[LDA] InAl2As3 (Cc), (010) facet, 6.2 Å thick film (remark: doubtful: it includes the strain energy of another functional's geometry): specific surface energy = 0.8 J/m2
[r²SCAN] LaYCo2 (Amm2), (010) facet, 6.0 Å thick film: work function Φ = 3.1 eV
[GGA-PBEsol] Na2HgSe2 (I4/mmm), Pb(Na) center, substitution level 1/10: total magnetization of the cell = 0.926 Bohr magnetons, maximum local spin moment = 0.091 Bohr magnetons
[PET-OMAD-S (machine-learned potential)] CsAsH (C2/m), (010) facet, 14.1 Å thick film: specific surface energy = 0.3 J/m2
[rVV10] ZrMo2VS8 (Pmm2), As(S) center (next to 2 Mo and 1 V), substitution level 1/16: substitutional energy = 1.8 eV
[LDA] NbAlCo2 (I-4m2): electronic DOS in a window of about ±0.4 eV centered on the Fermi energy = 0.780 states/eV per atom
[MACE-MPA-0 (machine-learned potential)] Mg2Ru2Sn (P4/mbm), (100) facet, 9.9 Å thick film: specific surface energy = 1.3 J/m2
[GGA-PBEsol] CrTi2Te4 (C2/m), (110) surface, 10.8 Å film: specific surface energy = 0.7 J/m2
[HISS+SOC] Sb2SeTe2 (P-1), freestanding sheet, number of layers: 2: calculated lowest direct band-gap energy E_dir = 0.541 eV [measured: bulk Sb2SeTe2 (alloy, R-3m): band gap 0.38 eV (4.2 K, infrared transmission)]
[HSE06] PdNi5 (P-3m1), (10-10) facet, 8.8 Å thick film (remark: doubtful: it includes the strain energy of another functional's geometry): specific surface energy = 1.7 J/m2
[GGA-PBEsol] Ge7C (P-43m), V(C)^0 center, 32-atom supercell: electronic DOS in a window of about ±0.4 eV centered on the Fermi energy = 0.312 states/eV per atom
[GGA-PBEsol] FrCrSe2 (R3m): reciprocal of the direction-averaged inverse hole effective mass = 1.366 m0, Hill shear modulus = 27.48 GPa, Hill-averaged Young's modulus = 69.30 GPa, c11 = 84.40 GPa, c12 = 29.81 GPa, c13 = 27.57 GPa
[HSE06] V4Rh (C2/m), (010) facet, 6.2 Å thick film (remark: doubtful: it includes the strain energy of another functional's geometry): specific surface energy = 2.9 J/m2
[optB88-vdW] La9Ga4 (I4/m): electronic DOS in a window of about ±0.4 eV centered on the Fermi energy = 1.043 states/eV per atom
[GGA-PBEsol] EuHfS3 (Pnma), (001) surface, 12.9 Å film: specific surface energy = 0.8 J/m2
[r2SCAN+SOC] Ti2WTa2C5 (R-3m), neutral Ti vacancy, 40-atom cell, from the pure elements: energy of formation = 5.8 eV
[MVS] K2PbSSe (P21/m), (010) facet, 8.6 Å thick film: electron affinity χ = 1.2 eV
[GGA-PBEsol] NbIrB3 (Cmcm): electronic DOS in a window of about ±0.2 eV centered on the Fermi energy = 0.260 states/eV per atom
[HSE12s] Mg2Cd3S4Se (R3m), (11-20) facet, 6.2 Å thick film: E_vac − E_VBM = 6.6 eV
[PET-OMat-S (machine-learned potential)] Zn2Hg2SSeTe2 (Pmm2): volume per atom = 29 Å³/atom
[GGA-PBEsol] Bi6O8ICl (I4/mmm): ΔH_f = -1.3 eV per atom
[HISS] K2CuNbSe4 (Fddd), (010) facet, 10.0 Å thick film (remark: doubtful: it includes the strain energy of another functional's geometry): specific surface energy = 0.2 J/m2
[PET-OMat-S (machine-learned potential)] Nb4Au (C2/m), (001) facet, 16.2 Å thick film: specific surface energy = 2.0 J/m2
[HSEsol+SOC] SrB2C2 (P4/mbm), (100) facet, 8.1 Å thick film: calculated bandgap energy = 1.3 eV